Computed values

| Formula | Space group | Case | Method | Remark | Result | lab value |
|---|---|---|---|---|---|---|
| rhombohedral LiAuTa2O6 | R3 | - | PBEsol | - | hole mass (harmonic mean over directions) 1.372 m_e | - |
| MgZnSe2 | R3m | - | LDA | - | hole mass (harmonic mean over directions) 0.294 m_e; shear modulus (Hill average) 20.95 GPa; Young's modulus (Hill average) 56.28 GPa; elastic constant C11 94.02 GPa; elastic constant C12 44.38 GPa | - |
| trigonal Mo2SeTe3 | P3m1 | - | PBE+D3(BJ) | - | hole mass (harmonic mean over directions) 1.716 m_e | - |
| thortveitite-type In2Ge2O7 | C2/m | -2% uniaxial strain along [010] | TPSS | doubtful | hole mass (harmonic mean over directions) 1.188 m_e | - |
| GaAlB3N5 | R3m | +0.75% biaxial strain in the (11-20) plane | PBEsol | - | hole mass (harmonic mean over directions) 0.946 m_e; energy relative to the unstrained cell 1.632 meV/atom; mean in-plane stress, positive in tension 4.655 GPa | - |
| orthorhombic HgZn4Se4Te | Imm2 | under biaxial strain of +2.4% in the (001) plane | PBE | - | hole mass (harmonic mean over directions) 0.125 m_e; energy relative to the unstrained cell 5.261 meV/atom; mean in-plane stress, positive in tension 1.385 GPa | - |
| trigonal In3AlP3As | P3m1 | uniaxial ε_[0001] = +1.5%, ε_⊥ = 0 | PBEsol | - | hole mass (harmonic mean over directions) 0.131 m_e; energy relative to the unstrained cell 2.282 meV/atom; uniaxial stress, positive in tension 1.982 GPa | - |
| tetragonal CaPb2Sn3O9 | P4mm | - | optB88-vdW | doubtful | hole mass (harmonic mean over directions) 1.701 m_e | - |
| ZnSnSi2O7 | C2 | - | PBEsol | - | hole mass (harmonic mean over directions) 1.885 m_e; shear modulus (Hill average) 38.20 GPa; Young's modulus (Hill average) 106.3 GPa | - |
| tetragonal titanium oxyfluoride (TiOF2) | P4/mmm | under an applied pressure of 4.5 GPa | PBE | doubtful | hole mass (harmonic mean over directions) 0.739 m_e | - |
| monoclinic Ge4SSe2Te | Pm | uniaxial ε_[010] = -3%, ε_⊥ = 0 | rev-vdW-DF2 | doubtful: the gap is so narrow that the bands may be inverted | hole mass (harmonic mean over directions) 0.404 m_e | - |
| rhombohedral Ba2SrSeO6 | R-3 | - | PBEsol | doubtful | hole mass (harmonic mean over directions) 1.897 m_e | - |
| W2SSe3 | - | freestanding sheet | GFN1-xTB (tight binding) | - | hole mass (harmonic mean over directions) 0.785 m_e | - |
| trigonal Hf2Zr2SnS10 | P-3m1 | under biaxial strain of +0.75% in the (0001) plane | PBEsol | - | hole mass (harmonic mean over directions) 0.644 m_e | - |
| cubic perovskite barium titanate | - | - | LDA | doubtful | hole mass (harmonic mean over directions) 1.127 m_e | - |
| tetragonal Sr3HfSnO7 | I4mm | under biaxial strain of +1.5% in the (001) plane | PBEsol | - | hole mass (harmonic mean over directions) 1.354 m_e; energy relative to the unstrained cell 5.332 meV/atom; mean in-plane stress, positive in tension 4.073 GPa | - |
| monoclinic Li2MnO3 | - | - | AM05 | - | hole mass (harmonic mean over directions) 3.394 m_e; largest spin moment on one atom 2.462 μB | ordered moment 2.29 μB (monoclinic layered honeycomb, single crystal, for Mn, 10 K, single-crystal neutron diffraction) |
| hexagonal In2GaAlO6 | P-6m2 | under biaxial strain of +2% in the (11-20) plane | LDA | doubtful | hole mass (harmonic mean over directions) 1.876 m_e | - |
| SnHfSi2O8 | Pmmm | - | mBJ | - | hole mass (harmonic mean over directions) 2.401 m_e | - |
| HfZrN2F2 | P-4m2 | - | PBEsol | - | hole mass (harmonic mean over directions) 1.465 m_e; shear modulus (Hill average) 81.20 GPa; Young's modulus (Hill average) 217.2 GPa; elastic constant C11 328.1 GPa; elastic constant C12 237.0 GPa | - |
| A-type lanthanum oxide | - | under biaxial strain of +0.75% in the (10-10) plane | r2SCAN+D4 | doubtful | hole mass (harmonic mean over directions) 1.618 m_e | - |
| GaAlB2N4 | Amm2 | - | vdW-DF-cx | - | hole mass (harmonic mean over directions) 0.638 m_e | - |
| orthorhombic GeSi3O8 | Cmmm | ε_biax = +2.4% in the (001) plane, all other strains zero | PBE | - | hole mass (harmonic mean over directions) 1.411 m_e | - |
| orthorhombic aluminum tantalate (AlTaO4) | Cmc2_1 | - | PBE | doubtful | hole mass (harmonic mean over directions) 1.226 m_e | - |